Crystal & Symmetry & Case & experiment & Theory & Remark & Result \\
\hline
Sc$_3$AlN$_4$ & #65 & -0.5% (001) biaxial strain & - & DFT (r2SCAN) & - & lattice constant a 6.185 Å; lattice constant b 8.807 Å; lattice constant c 3.124 Å; density 4.252 g/cm³; mean distance to the nearest neighbour 2.172 Å; shortest distance from Sc to its first shell of neighbours 2.198 Å \\
CsOsF6 & R-3 & +3% uniaxial strain along [1-100], other dimensions held & - & hybrid DFT (HSE06) & - & computed band gap 3.71 eV \\
IrPtO$_4$ & #65 & - & - & DFT (LDA) & - & computed band gap 0.00 eV \\
Hf$_2$S$_3$Se & #6 & - & - & r²SCAN+rVV10 & without LO-TO splitting & top optical phonon 325 cm-1 \\
Cs$_4$Au$_3$Ag & #25 & - & - & r²SCAN+SOC & doubtful: it includes the strain energy of another functional's geometry & energy of formation -0.24 eV/atom \\
TaRu$_3$In$_2$ & #123 & - & - & HISS & without LO-TO splitting & top optical phonon 257 cm-1 \\
Sr$_2$NF (strontium nitride fluoride) & #166 & - & - & BLYP & - & computed smallest direct gap 1.444 eV \\
cristobalite-type germanium dioxide & #92 & - & GeO2 (rutile, P42/mnm): band gap = 4.6 eV & hybrid DFT (HSE06) & - & computed smallest direct gap 5.551 eV \\
TiAgCuSn & #216 & - & - & DFT (LDA) & - & density of states within about 0.2 eV of the Fermi level 0.993 states/eV per atom; mean Fermi velocity 2.290 10⁵ m/s \\
Pb$_2$AsI & #160 & - & - & MACE-MPA-0 (machine-learned potential) & without LO-TO splitting & top optical phonon 134 cm-1 \\
Si2GeSn & P3m1 & - & - & WC & - & volume 24.4 Å³/atom \\
BaTaNO2 & P4mm & - & - & DFT (r2SCAN) & - & lattice constant a 4.056 Å; lattice constant c 4.334 Å; density 8.484 g/cm³; mean distance to the nearest neighbour 2.123 Å; mean distance from Ba to its 12 nearest neighbours 2.940 Å \\
AlZr$_2$Au$_3$ & #123 & - & - & PET-OMAD-S (machine-learned potential) & - & bulk modulus 133 GPa \\
AgCu$_2$InS$_4$ & #121 & - & - & BEEF-vdW & - & volume 21.6 Å³/atom \\
rock-salt GaTe & Fm-3m & -3% uniaxial strain along [111] & unstrained GaTe (C2/m): volume = 29.94 Å³/atom (diffraction) & rMS-RPBEl & - & volume 24.9 Å³/atom \\
Ta$_2$CAs & #160 & - & - & DFT (r2SCAN) & - & energy of formation -0.63 eV/atom \\
CuAgSn$_2$N$_2$O$_2$ & #6 & using the CuAgGe$_2$N$_2$O$_2$ cell parameters & - & PBEsol+D3 & - & density of states within about 0.2 eV of the Fermi level 0.076 states/eV per atom \\
CsBr2 & C2/m & - & - & DFT (r2SCAN) & - & computed band gap 2.21 eV \\
Lu$_2$CoNi$_3$ & #166 & - & - & hybrid DFT (HSE06) & - & net moment 0.29 μB/atom \\
La$_4$Se$_3$SAt$_4$ & #8 & - & - & HSE06+D3(BJ) & - & computed band gap 2.91 eV \\
CsRbAl$_2$S$_4$ & #5 & uniaxial strain ∥ [010]: -2% & - & N12-SX & - & computed band gap 4.58 eV \\
InGaAl2P4 & P-4m2 & - & - & DFT (r2SCAN) & - & energy of formation -0.58 eV/atom \\
TiNbAlC & #164 & - & - & mBEEF & - & energy of formation -0.69 eV/atom \\
Mg$_2$STe & #122 & pressure: 2 GPa & - & hybrid DFT (HSE06) & - & computed smallest direct gap 3.544 eV \\